GaTaO4 (Cmmm, No. 65), under uniaxial strain of +2% in the [010] direction
functional: DD-RSH-CAM
computed band gap: 4.64 eV
measured: unstrained GaTaO4 (P2/c): band gap = 4.61 eV (powder, diffuse reflectance)

Ti2ZnN (P63/mmc), +2.4% uniaxial strain along [1-100], other dimensions held
functional: DFT-HSE06
computed band gap: 0.00 eV

tetragonal LaVO4 (I41/amd)
functional: DFT-HSE06
computed band gap: 4.55 eV
measured: LaVO4 (monoclinic monazite, P21/c): band gap = 3.4 eV (powder, 300 K, diffuse reflectance)

Zn3S2Te (I-4m2, No. 119)
functional: DFT (LDA)
computed band gap: 0.97 eV

chalcopyrite AgGaSe2 (I-42d, No. 122), at p = 6 GPa
functional: DFT (LDA)
computed band gap: 0.35 eV
measured: AgGaSe2 (chalcopyrite, I-42d) at ambient pressure: band gap = 1.8 eV (298 K)

Mg2HgZnTe4 (Pmm2, No. 25)
functional: RS-DDH
computed band gap: 1.90 eV

rutile GeO2 (P4_2/mnm, No. 136), +2.4% strain along the [110] axis, no transverse cell relaxation
functional: DFT-HSE06
computed band gap: 3.42 eV
measured: unstrained GeO2 (rutile, P42/mnm): band gap = 4.68 eV (10 K, optical absorption)

VRh3 (Pm-3m)
functional: GW (G0W0 from PBEsol)
computed band gap: 0.00 eV